DFT results

| formula | space group | system | experiment | functional | result |
|---|---|---|---|---|---|
| LaZn$_2$Al$_2$ | I4/mmm, tetragonal | - | a = 4.292, c = 11.015 Å (diffraction) | DFT (PBEsol) | lattice constant a 4.214 Å; lattice constant c 10.87 Å |
| Na$_2$NbVS$_4$ | P-6m2, hexagonal | - | - | r2SCAN meta-GGA | lattice constant a 3.363 Å; lattice constant c 14.03 Å |
| Ta$_6$Nb$_5$ | C2/m, monoclinic | - | - | r2SCAN meta-GGA | lattice constant a 13.67 Å; lattice constant b 4.685 Å; lattice constant c 7.173 Å; density 12.97 g/cm³; mean distance to the nearest neighbour 2.824 Å; β of the conventional cell 120.2 ° |
| ditantalum silicide | I4/mcm, tetragonal | potassium-for-tantalum substitution (K$_\text{Ta}$), site fraction 1/16 | - | r2SCAN meta-GGA | lattice constant a 6.212 Å; lattice constant c 5.089 Å; mean distance from the doped site to its 15 nearest neighbours 3.094 Å; change in volume per atom 2.209 % |